1. MnNi₅Ga₆ [Immm]: SOGGA (remark: not the ground state) mean density of states in a window of roughly ±0.4 eV centred on EF 0.556 states/eV per atom, spin polarization around the Fermi energy -4.13 %, largest atomic spin magnetic moment 1.835 μ_B
2. CrRh4 [I4/m], -2% biaxial strain in the (001) plane: r²SCAN out-of-plane strain normal to (001) 1.898 %
3. Ag₃VS₃Te [R3m]: GGA-PBEsol formation enthalpy -0.3 eV/atom
4. hcp Ni [P6₃/mmc], under +2.25% shear between [0001] and [11̄00]: rMS-RPBEl net magnetic moment μ 0.7 μB per atom; vs lab value: unstrained Ni (fcc, Fm-3m): saturation moment per atom = 0.6 μB
5. Ba₃In₂As₂P₂ [Cm], ε_biax = +1.5% in the (001) plane, all other strains zero: GGA-PBEsol energy relative to the unstrained structure 3.057 meV/atom, mean in-plane stress σ∥ (positive = tensile) 1.135 GPa
6. ramsdellite-type TiO₂, uniaxial [001] strain of +2.4%: GFN1-xTB (tight binding) volume 10 Å³/atom; vs lab value: unstrained TiO2 (Pnma): volume = 11.43 Å³/atom (diffraction)
7. ordered Hf₀.₅Zr₀.₅IrCoIn [P4̄m2]: GGA-PBEsol mean density of states in a window of roughly ±0.2 eV centred on EF 0.379 states/eV per atom, spin polarization around the Fermi energy 64.67 %, largest atomic spin magnetic moment 0.971 μ_B, MAE per atom (> 0 for easy axis) -0.005 meV/atom, magneto-crystalline anisotropy energy (MAE) per volume (positive values favour an easy axis) -0.053 MJ/m³, orbital moment of the most magnetic element 0.026 μ_B
8. LaCuPb [P6₃mc], biaxial ε∥ = +0.75%, (101̄0) plane: HSE06 volume 26 Å³/atom
9. LaSH [P6̄m2]: GGA-PBEsol lowest optical phonon frequency at Γ (imaginary shown as negative) 207.3 cm-1
10. MgLiCuSiSTe₃ [P1]: LMBJ computed band gap 1.6 eV
11. TiNiCo₂ [P4/mmm]: rMS-RPBEl volume 12 Å³/atom
12. CaCr₇O₁₂ [Im3̄]: r²SCAN optical reflectivity at a wavelength of 589 nm 13.37 %, refractive index n (λ = 589 nm) 2.147, 589 nm extinction coefficient 0.091, refractive index n (λ = 193 nm) 1.993, 193 nm extinction coefficient 1.434